Compound  Space group  lab value  Theory  Result
Gd3SnN  Pm-3m  -  r2SCAN  volumetric mass density 8.79 g/cm³; cohesion energy 5.16 eV per atom; density of states at the Fermi level 0.435 per eV per atom
Ti3Re2Ag  P4/mmm  -  r2SCAN  net magnetic moment μ 0.0 μ_B/atom
Sc4GeTe3(201) slab  Cmmm, no. 65  -  r2SCAN+rVV10  vacuum work function 3.6 eV
Ru4CaB4  P42/n, no. 86  -  r2SCAN  cell volume per atom 12 Å³ per atom
Y24Cu7TiO48  P1  -  r2SCAN+U  heat of formation -3.2 eV per atom
SrS2C2N2  C2/c, no. 15  -  r2SCAN  net magnetic moment μ 0.0 μ_B/atom
beta-MoFeO4  -  -  r2SCAN+U, with faces that a learned potential relaxed and DFT didn't  nanoparticle formation energy ΔEf at a size of 5 nm, using slab models relaxed only with a machine-learned interatomic potential -1.788 eV per atom
Sn6GaTe8  R-3, no. 148  -  r2SCAN+rVV10  incompressibility 26 GPa
Nb12FeBi3O36(10-1) slab  P1, no. 1  -  r2SCAN  surface energy γ 0.9 J/m²
clinopyroxene MgCaGe2O6  -  -  HSE06  calculated energy band gap 5.2 eV
ScNiSn  P-62m  ScNiSn (Pnma): volume 18.03 Å³/atom (diffraction)  r2SCAN  cell volume per atom 18 Å³ per atom
Al4CuPd2  P4/mmm, no. 123  -  r2SCAN+rVV10  incompressibility 141 GPa